First-principles data

crystal; space group; case; experimental value; method; remark; result
uranium trialuminide; Pm3̄m; -; volume = 19.23 Å³/atom (diffraction); RPBE; -; volume 19.9 Å³/atom
cesium bismuth selenide (CsBi₃Se₅); Pnma; -; a = 22.74, b = 4.171, c = 12.472 Å (293 K, diffraction, on the paper's own axes); vdW-DF3-opt2; -; "lattice constant a 22.496 Å; lattice constant b 4.162 Å; lattice constant c 12.450 Å"
europium gallium selenide (EuGa₂Se₄); Fddd; -; volume = 26.18 Å³/atom (diffraction); optB88-vdW; -; volume 26.5 Å³/atom
GdFe3(BO3)4; R32; -; -; revPBE; -; calculated band gap 1.08 eV
rock salt ytterbium telluride; -; -; -; vdW-DF3-opt2; -; "isotropic shear modulus 30.4 GPa; isotropic Young's modulus 73.8 GPa; isotropic Poisson's ratio 0.213; elastic constant C11 118 GPa; elastic constant C12 5.4 GPa; elastic constant C13 5.4 GPa"
alpha-cadmium arsenide; I4₁/acd; -; volume = 25.36 Å³/atom (100 K, diffraction); vdW-DF-cx; -; volume 25.4 Å³/atom
tantalum aluminum carbide (Ta₄AlC₃); P6₃/mmc; -; volume = 12.64 Å³/atom (293 K, diffraction); r²SCAN-L; -; volume 12.8 Å³/atom
delafossite LaCuO₂; -; -; highest zone-centre phonon = 652 cm⁻¹ (3-layer polytype, powder, Raman); revTPSS; without LO-TO splitting; top optical phonon 639 cm-1
Pb₄Ga₄GeS₁₂; P4̄2₁c; -; band gap = 2.35 eV (optical spectrum); r²SCAN+rVV10, corrected for spin-orbit coupling; -; calculated band gap 2.30 eV
erbium orthoferrite; Pnma; -; -; hybrid DFT (HSE06); -; electronic permittivity 4.95
α-As2Te3; C2/m; -; band gap = 1.0 eV (monoclinic, 0 K); r²SCAN0; -; calculated least direct gap 1.45 eV
Cr23C6; Fm-3m; -; band gap = 0 eV (metallic, no gap); B3LYP; -; calculated band gap 0.16 eV
calcite-type GaBO3; R-3c; -; volume = 8.53 Å³/atom (100 K, diffraction); hybrid DFT (HSE06); -; volume 8.6 Å³/atom
gamma-Ge3N4; Fd-3m; -; -; SCAN; -; "elastic constant C33 399 GPa; elastic constant C44 242 GPa; elastic constant C66 242 GPa"
CeWO₄Cl; Pc; -; -; DFT-LDA; -; calculated band gap 0.00 eV
pyrochlore yttrium dititanate; -; -; a = 10.09 Å (pyrochlore, X-ray diffraction); B3LYP; -; lattice constant a 10.149 Å
filled skutterudite CeFe₄P₁₂; Im3̄; -; -; PBE+D3; -; net moment 0.00 μB/atom
Cs2CuNbSe4; Fddd; -; -; DFT (r2SCAN); -; energy of formation -1.18 eV/atom
zinc aluminate spinel; -; -; -; revPBE+D3; -; calculated least direct gap 4.09 eV
sperrylite (platinum diarsenide); -; -; band gap = 0.8 eV (thermal gap); OFR2; -; calculated band gap 0.28 eV
BiTaO4; Pnna; on the r2SCAN structure; BiTaO4 (P-1): band gap = 2.77 eV (powder, UV-visible diffuse reflectance); G0W0 from PBE; -; calculated band gap 4.42 eV
Ru2MnGe; Fm-3m; -; -; OFR2; in its own antiferromagnetic order; net moment 0.00 μB/atom
CsOH; Cmc21; -; -; vdW-DF-cx; -; "lattice constant a 4.306 Å; lattice constant b 11.268 Å; lattice constant c 4.407 Å"
Bi6Cu3S10I; Pnma; -; a = 17.476, b = 4.008, c = 27.391 Å (296 K, diffraction, on the paper's own axes); rev-vdW-DF2; -; "lattice constant a 17.495 Å; lattice constant b 4.000 Å; lattice constant c 27.335 Å"